Zr3TaSb2As2 (P-6m2, no. 187) by PBEsol → atomic volume 21.1 Å^3/atom
ScCu4Sn (F-43m, no. 216) by PBEsol → atomic volume 14.4 Å^3/atom
Hf2MnFeIr2Al2 (P-4m2, no. 115) by PBEsol → atomic volume 14.4 Å^3/atom
ordered Sn0.5Ge0.5P (I-42d, no. 122) by optB88-vdW → atomic volume 24.2 Å^3/atom
C10Br22 (P-1), -0.8% biaxial strain in the (100) plane by r²SCAN+D3(BJ) → atomic volume 24.8 Å^3/atom
SrMgSi4 (P6/mmm, no. 191) by LDA → atomic volume 18.6 Å^3/atom
ScSbS (P4/nmm), +3% uniaxial strain along [001] by PET-OMat-S (machine-learned potential) → atomic volume 22.5 Å^3/atom
Heusler FeCo2Ga by r2SCAN → atomic volume 11.4 Å^3/atom [measured: volume = 11.80 Å³/atom (diffraction)]
Rb2NaP (P63/mmc) by BLYP+D3(BJ) → atomic volume 31.9 Å^3/atom
CsLaSn2O6 (P4/mmm), -1.5% uniaxial strain along [001] by PBEsol → atomic volume 13.8 Å^3/atom
MnIn2AlO6 (R3, no. 146) by r2SCAN → atomic volume 10.8 Å^3/atom
HfZrNi8As4 (Cmmm), +1% biaxial strain in the (100) plane by MACE-MPA-0 (machine-learned potential) → atomic volume 13.7 Å^3/atom
RuPd3Co2Si3 (Amm2, no. 38) by r2SCAN → atomic volume 13.2 Å^3/atom
Sc5TiZn6 (Immm, no. 71) by HSE06 → atomic volume 18.4 Å^3/atom
SrCu2GeS4 (P3221, no. 154), uniaxial strain ∥ [11-20]: +3% by PBEsol → atomic volume 20.3 Å^3/atom [measured: unstrained SrCu2GeS4 (P32): volume = 20.81 Å³/atom (diffraction)]
Sr3Fe2CuO8 (Pmmm, no. 47) by CHGNet 0.3.0 (machine-learned potential) → atomic volume 12.7 Å^3/atom
ScHSSe (Cmc21) by HSE06+D3 → atomic volume 21.9 Å^3/atom
ordered Ti0.8Zr0.2Fe (P4/mmm, no. 123) by HSE06 → atomic volume 13.2 Å^3/atom
LiYbTe2 (Imma, no. 74) by PBEsol → atomic volume 26.6 Å^3/atom
CuSn2Sb3 (Cm, no. 8), +1% isotropic strain within the (001) plane by PBEsol → atomic volume 31.4 Å^3/atom
AgAu (R-3m, no. 166) by PBEsol → atomic volume 16.8 Å^3/atom
Cs2NiIClBr2 (Pm, no. 6) by PET-OMat-S (machine-learned potential) → atomic volume 43.8 Å^3/atom
NpNi2Ge2 (I4/mmm, no. 139) by MACE-MPA-0 (machine-learned potential) (remark: not the ground state) → atomic volume 16.2 Å^3/atom
BaSrMnSbO6 (F-43m, no. 216) by SevenNet-0 (machine-learned potential) → atomic volume 13.5 Å^3/atom
C2H6Cl5SeTa (Cmc21, no. 36), -1% isotropic strain within the (001) plane by r²SCAN+D3(BJ) → atomic volume 17.0 Å^3/atom
Cd2SnSe3S (P1, no. 1) by PET-OMAD-S (machine-learned potential) → atomic volume 27.0 Å^3/atom
C13H10N4Te5 (C2, no. 5), -0.75% isotropic strain within the (010) plane by rVV10 → atomic volume 14.7 Å^3/atom
CrBiS2 (R-3m) by SevenNet-l3i5 (machine-learned potential) → atomic volume 21.8 Å^3/atom
Ir7Hg (Fm-3m, no. 225) by PET-MAD-S 1.6 (machine-learned potential) → atomic volume 14.8 Å^3/atom
beryllium oxide (BeO) (P42/mnm, no. 136), +3% isotropic strain within the (100) plane by SCAN → atomic volume 7.4 Å^3/atom [measured: unstrained BeO (P42/mnm): volume = 6.97 Å³/atom (diffraction)]
Rh4Sb4SeS3 (R3, no. 146), +1.5% isotropic strain within the (0001) plane by SevenNet-l3i5 (machine-learned potential) → atomic volume 19.5 Å^3/atom
SOCl2 (P21/c), at 2 GPa by r²SCAN+D3(BJ) → atomic volume 20.2 Å^3/atom